Simulation summary

## AuPdSb [P213]
r²SCAN results
atomic volume: 20.8 Å^3/atom

## InOs2Ta [Fm-3m]
MACE-MPA-0 (machine-learned potential) results
atomic volume: 16.2 Å^3/atom

## Cd2K2SnTe4 [C2/m]
PBEsol results
atomic volume: 33.8 Å^3/atom

## MgNbNiRu [F-43m]
PBEsol results
atomic volume: 14.4 Å^3/atom

## Ge4Hf4PdPt3 [P-43m]
PBEsol results
atomic volume: 18.9 Å^3/atom

## Ge6SiSn [I-4], (001) plane strained biaxially by +1%
SevenNet-0 (machine-learned potential) results
atomic volume: 24.8 Å^3/atom

## CrPd2Zn [Fmmm]
MACE-MPA-0 (machine-learned potential) results
atomic volume: 14.9 Å^3/atom

## GaLaYZn [F-43m]
PBEsol+SOC results
atomic volume: 23.8 Å^3/atom

## CoFeGe4Mn2Y2 [C222]
HSE06 results
atomic volume: 17.8 Å^3/atom

## Cu4Pd [I4/m], uniaxially strained by +2.25% along [001]
vdW-DF-C09 results
atomic volume: 12.1 Å^3/atom
lab value: unstrained Cu4Pd (P42/m): volume = 12.44 Å³/atom (diffraction)

## Ta3Pd [Pm-3n]
MS2 results
atomic volume: 16.9 Å^3/atom

## Hf2TiC2 [R-3m]
HSEsol results
atomic volume: 13.6 Å^3/atom

## CGa3GeN3 [Pm]
r2SCAN+D3(BJ)-ATM results
atomic volume: 11.4 Å^3/atom

## C3Ta2TiW [R3m]
r²SCAN results
atomic volume: 11.7 Å^3/atom

## L12 Al3Y [Pm-3m]
PET-OMAD-S (machine-learned potential) results
atomic volume: 18.9 Å^3/atom

## AlAs3Ga2 [C222_1]
PET-OMat-S (machine-learned potential) results
atomic volume: 23.7 Å^3/atom

## N3Nb5Ta [Cm]
r²SCAN results
atomic volume: 13.4 Å^3/atom

## Pt2S3Se3Ti [Cm]
rVV10 results
atomic volume: 21.2 Å^3/atom

## FeTa5 [P4/mmm]
r²SCAN results
atomic volume: 16.9 Å^3/atom

## n = 3 Ruddlesden–Popper O10Sr4Ti3, (001) plane strained biaxially by -1%
PBEsol results
atomic volume: 12.3 Å^3/atom

## CsLaS2 [R3m]
MACE-MPA-0 (machine-learned potential) results
atomic volume: 33.3 Å^3/atom

## AgCa2 [I4/mcm]
r2SCAN+rVV10 results
atomic volume: 30.5 Å^3/atom

## Ag2MgSrZn2 [P-3m1]
r2SCAN+SOC results
atomic volume: 21.7 Å^3/atom

## AgNbO4Rb2 [I-4]
MACE-MPA-0 (machine-learned potential) results
atomic volume: 21.1 Å^3/atom